First-principles data

[PBEsol] CdInNiZn [P4mm, no. 99]: calculated band gap = 0.00 eV
[PBEsol] CaO₉Pb₂Zr₃ [P4mm, no. 99]: calculated band gap = 2.54 eV
[PBEsol] Ge₂SiSn [Pm, no. 6], +1.5% biaxial strain in the (100) plane: calculated band gap = 0.00 eV
[r2SCAN+rVV10] alpha-BW [I4₁/amd, no. 141]: calculated band gap = 0.00 eV; vs experiment: band gap = 0 eV (a metal, no gap)
[HSE06] BaCaO₆Ti₂ [Fm-3m, no. 225], on the lattice of BaSrTi2O6: calculated band gap = 3.30 eV
[LDA] In₄S₃Se [P1, no. 1], -0.75% biaxial strain in the (001) plane: calculated band gap = 0.93 eV
[HSE06@PBE] Ge₂MgO₄Zn [P3m1, no. 156]: calculated band gap = 1.81 eV
[r2SCAN] Al₂In₃P₅ [R3m, no. 160]: calculated band gap = 1.54 eV; vs experiment: Al2In3P5 (alloy, P63mc): band gap = 2.23 eV (nanostructure, 300 K, photoluminescence)
[LDA (VWN)] MgSe₃Zn₂ [Imm2, no. 44]: calculated band gap = 1.60 eV
[WC] L11 CuNi [R-3m, no. 166], -2.4% uniaxial strain along [1-100], other dimensions held: calculated band gap = 0.00 eV
[r2SCAN] K5Cl4I [P4/mmm]: calculated band gap = 4.41 eV
[PBE] Hg₆S₅Se [C2/m, no. 12]: calculated band gap = 0.00 eV
[PBE] Au₃Cu₃Sn₂ [P-6m2, no. 187], +1% biaxial strain in the (0001) plane: calculated band gap = 0.00 eV
[HSE06@PBE] Ta2O5 [I4/mmm]: calculated band gap = 3.47 eV; vs experiment: Ta2O5 (Amm2): band gap = 4.0 eV (powder, diffuse reflectance)
[HSE06@PBE] AlGa₅N₆ [Cm, no. 8]: calculated band gap = 3.30 eV
[HSE06@PBE] CdLi₂P₂Zn [R3m, no. 160], -4.5% uniaxial strain along [1-100], other dimensions held: calculated band gap = 1.63 eV
[vdW-DF-cx] AlAuClN [R3m, no. 160], on the lattice of AgAlNCl: calculated band gap = 0.00 eV
[HSE06@PBE] BaSe₃ [P-42₁m, no. 113], +2.25% biaxial strain in the (001) plane, other dimensions held: calculated band gap = 1.79 eV; vs experiment: unstrained BaSe3 (P-421m): band gap = 1.6 eV (powder, optical absorption edge)
[HSE06@PBE] MoO₆W₂ [P3m1, no. 156]: calculated band gap = 1.09 eV
[PBE] Fe2Co3Ag3 [P4mm], +0.75% uniaxial strain along [001]: calculated band gap = 0.00 eV
[PW91] wurtzite MgO [P63mc], at 1.5 GPa: calculated band gap = 3.40 eV; vs experiment: MgO (rock-salt, Fm-3m) at ambient pressure: band gap = 8.0 eV (approximate value)
[PBE] CoPt3Ge4 [Pm], +1.5% biaxial strain in the (001) plane: calculated band gap = 0.00 eV
[r2SCAN] alpha-SnCN₂H₅I₃ [Amm2, no. 38], +3% uniaxial strain along [010], other dimensions held: calculated band gap = 1.01 eV
[HSEsol] As₈OsRu₃ [C2/m, no. 12] (remark: doubtful: the step to a band edge, which was taken from another method's bands, may not hold here): calculated band gap = 1.23 eV